crystal, space group, system, method, remark, result, observed
wurtzite ZnTe, P63mc, -1.5% biaxial strain in the (11-20) plane, PBEsol, -, calculated band gap 1.38 eV, "ZnTe (P63mc): band gap = 2.3 eV (nanostructure, micro-photoluminescence of single nanowires at room temperature)"
YInTi2O7, No. 74, -, HSEsol, -, calculated smallest direct gap 2.981 eV, -
BaLa2FeO6, No. 148, -, LDA, doubtful: it includes the strain energy of another functional's geometry, heat of formation -2.82 eV/atom, -
C6H4BClF3PO2, No. 15, -, r2SCAN+D3(BJ)-ATM, without LO-TO splitting, maximum zone-center phonon frequency (no LO-TO splitting) 3588 cm⁻¹, -
Y3Co3In, No. 63, -, HSE06, doubtful: it relaxed to a cell whose proportions differ from the given one's by over 8%, net magnetic moment μ 0.56 μB/atom, -
C12H8N2S4, No. 2, -, r2SCAN+D3(BJ)-ATM, -, volume 11.7 A^3/atom, -
Ir3PtMn, R3m, at 2.5 GPa, BLYP, -, density of electronic states g(E) within roughly 0.2 eV on either side of the Fermi level 1.093 states/eV per atom; degree of spin polarisation around E_F 4.52 %; maximum local spin moment 1.195 μ_B, -
Pb2MgSe3, No. 71, (001)-plane biaxial strain: +2%, HSE06, -, calculated band gap 1.23 eV, -
Sr2AuP, No. 160, -, PET-OMat-S (machine-learned potential), -, heat of formation -0.90 eV/atom, -
Ge3SnC4, Pm, -, GFN1-xTB (tight binding), -, density of electronic states g(E) within roughly 0.2 eV on either side of the Fermi level 0.279 states/eV per atom, -
Zr4ZnCdS, P-1, -, HSE06, -, calculated band gap 0.00 eV, -
TiNbRu3Al3, No. 25, -, PBEsol, -, volume 14.6 A^3/atom, -